Simulation summary

formula & symmetry & theory & bulk modulus [GPa] & experiment \\
\hline
hexagonal Cu3 Ga2 Sc1 & No. 191 & r2SCAN & 120 & - \\
hexagonal B1 Co4 La1 & No. 191 & r2SCAN & 138 & - \\
B2 ZrCo & Pm-3m & r2SCAN & 133 & bulk modulus = 140 GPa (polycrystal, 296 K, ultrasonic) \\
CsCl-type MgAu & - & r2SCAN & 93 & - \\
monoclinic O29 V12 & No. 12 & r2SCAN+U & 81 & - \\
YMn3Al4O12 & Im-3 & r2SCAN+U & 229 & - \\
triclinic O39 Sr16 V12 & No. 1 & r2SCAN+U & 147 & - \\
stannite Cu2BeSnS4 & - & r2SCAN & 82 & - \\
Nb7V & I4/mmm & r2SCAN & 161 & - \\
triclinic Al3 Fe1 Na4 O8 & No. 1 & r2SCAN & 85 & - \\
rhombohedral Ba6 Ga5 N1 & No. 167 & r2SCAN & 30 & - \\
monoclinic Nb1 O4 V1 & No. 14 & r2SCAN+U & 219 & - \\
cubic Ti1 W7 & No. 229 & r2SCAN & 295 & - \\
Zr4IrGa & P4/mcc & PBEsol & 128 & - \\
orthorhombic B6 Mn5 & No. 65 & r2SCAN & 242 & - \\
monoclinic C14H9N2Cl & No. 4 & r2SCAN+D4 & 11 & - \\
ErPdCu4 & F-43m & r2SCAN & 138 & - \\
monoclinic Pr2 Sm3 Sn4 & No. 14 & r2SCAN & 60 & - \\
MnFe3Al4 & P4/mmm & r2SCAN & 130 & - \\
chalcopyrite LiAlTe2 & - & r2SCAN & 30 & - \\
orthorhombic B4 Pt1 Rh4 Sr2 & No. 69 & r2SCAN & 168 & - \\
orthorhombic Sn2 Ti1 & No. 70 & r2SCAN & 72 & - \\
orthorhombic B1 Fe1 Ni2 O5 & No. 55 & r2SCAN+U & 191 & - \\
Ca6ZrS8 & Fm-3m & r2SCAN & 55 & - \\